Calculated properties

Q: What does HSE06+D3 give for CeB4 (space group P4/mbm)?
A: The spin moment of Ce is 0.88 μB.

Task: estimate the HSE06+D3 result for Ni2B (space group I4/mcm).
Answer: formation energy -0.27 eV/atom
Experiment gives it a formation enthalpy of -63.8 kJ/mol (tetragonal, 298 K).

Task: estimate the vdW-DF2 result for claudetite (arsenic trioxide).
Answer: lattice constant a 4.715 Å, lattice constant b 13.460 Å, lattice constant c 7.063 Å and cell angle β 127.53 degrees
In experiments on it, a = 4.546, b = 13.001 Å (X-ray diffraction, on the paper's own axes).

Q: What does optB88-vdW give for chalcopyrite cadmium germanium arsenide?
A: The volume is 26.1 Å³/atom.

Task: estimate the PBE0 result for Cs$_{2}$MgSn$_{3}$Se$_{8}$ (space group #19) (at the r2SCAN+rVV10 geometry).
Answer: calculated least direct gap 2.81 eV
When it is measured, the band gap is 1.92 eV (orthorhombic).

Q: What does r2SCAN0 give for cadmium arsenide (space group #142)?
A: The formation energy is -0.24 eV/atom.
In the lab, it shows a formation enthalpy of -56.01 kJ/mol (emf of a molten-salt cell).

Q: What does revTPSS give for cubic Laves phase lanthanum dialuminide (space group #227)?
A: The lattice constant a is 8.078 Å.
In the lab, LaAl2 (Fd-3m) shows a = 8.149 Å (powder XRD).

Task: estimate the PBE result for Tl2Hg3Te4 (space group C2/c).
Answer: formation energy -0.20 eV/atom

Q: What does r2SCAN0 give for LaAl (space group #63)?
A: The lattice constant a is 9.439 Å, the lattice constant b is 7.816 Å and the lattice constant c is 5.776 Å.

Q: What does rev-vdW-DF2 give for CaFeSi$_{2}$O$_{6}$ hedenbergite?
A: The volume is 11.2 Å³/atom.
Experimentally, CaFeSi2O6 (C2/c) has a volume of 11.23 Å³/atom (100 K, diffraction).

Q: What does PBE+D3 give for Bi12GeO20 (space group I23)?
A: The static dielectric constant is 33.5.
Measurements on it find a static permittivity of 38 (298 K, clamped).

Q: What does r2SCANh give for α-vanadium pentoxide (space group #59)?
A: The volume is 12.7 Å³/atom.
In the lab, it shows a volume of 12.80 Å³/atom (292 K, diffraction).